Calculated properties

We ran rSCAN on SnSi2O6 in C2, monoclinic (uniaxial strain ε = +1.5% along [100]) and found that its calculated minimum direct band gap is 4.181 eV. We ran GGA-PBEsol on K2La2SiC3O12 in Pm, monoclinic (+1.5% equibiaxial strain in (001)) (remark: doubtful) and found that its mh* (harmonic average over directions) is 2.529 m_0. We ran revPBE on SiC in R3m (remark: doubtful: it includes the strain energy of another functional's geometry) and found that its heat of formation is -0.10 eV atom⁻¹. Measurements on SiC (phase not stated) find a formation enthalpy of -65.3 kJ/mol (298 K, marked uncertain). When ordered Si0.5Ge0.5 in Pmma, orthorhombic is calculated with DFT-LDA (remark: without LO-TO splitting), the maximum zone-center phonon frequency (no LO-TO splitting) is 483 1/cm. In experiments on Si0.5Ge0.5 (diamond-type random alloy, Fd-3m), the highest zone-centre phonon is 490 cm⁻¹ (film, 300 K, Raman scattering). When Au2ZnHfS4 in I-42m, tetragonal is calculated with HSE06 hybrid DFT, the calculated minimum direct band gap is 2.143 eV. We ran GGA-PBEsol on alpha-quartz silicon dioxide in P3_221, trigonal (-1% equibiaxial strain in (0001)) and found that its volume is 12.7 Å³ per atom. As measured, unstrained SiO2 (P3221) has a volume of 12.55 Å³/atom (diffraction). We ran GGA-PBEsol on ordered Ga0.6Al0.4Sb in R3m, rhombohedral (uniaxial strain ε = -1.5% along [1-100]) and found that its E_strain is 1.746 meV/atom and its σ (uniaxial, tension positive) is -1.225 GPa. When AuCuSb in Pmm2, orthorhombic is calculated with PET-OMAD-S (machine-learned potential), the volume is 18.1 Å³ per atom.